{"formula": "orthorhombic CdZnSSe", "sg": "Pmm2", "case": "+2.4% uniaxial deformation along [010]", "xc": "PBEsol", "calculated smallest direct gap [eV]": 0.845, "measured": "Cd0.5Zn0.5S0.5Se0.5 (wurtzite, P63mc): band gap 2.45 eV (film, 300 K, optical transmission)"}
{"formula": "InGaSeTe", "case": "atomically thin sheet, both in-plane lattice constants changed by -1.2%", "xc": "SCAN", "remark": "doubtful", "ionization potential [eV]": 4.88}
{"formula": "yellow TlI", "xc": "GW (G0W0 from PBE)", "calculated band gap [eV]": 3.02, "measured": "band gap 2.8 eV"}
{"formula": "rhombohedral Pb3ZnS4", "sg": "R-3m", "case": "under an applied pressure of 0.5 GPa", "xc": "PBE+D3", "volume [Å³ per atom]": 23.5}
{"formula": "trigonal In8Te4Se3S", "sg": "P3m1", "xc": "PET-OMat-S+D3(BJ) (machine-learned potential)", "remark": "without LO-TO splitting", "top optical phonon [cm⁻¹]": 231}
{"formula": "GaRu3C", "sg": "Pm-3m", "case": "on the lattice of ZrRu3C", "xc": "PBE", "remark": "without LO-TO splitting", "top optical phonon [cm⁻¹]": 457}
{"formula": "GeSi2", "sg": "P3m1", "case": "-2.4% biaxial strain in the (11-20) plane", "xc": "Tersoff (force field)", "lowest optical phonon at the zone centre (negative if imaginary) [cm⁻¹]": 101.8}
{"formula": "cubic perovskite BaTiO3", "xc": "PET-OMAD-S (machine-learned potential)", "lowest optical phonon at the zone centre (negative if imaginary) [cm⁻¹]": -189.8}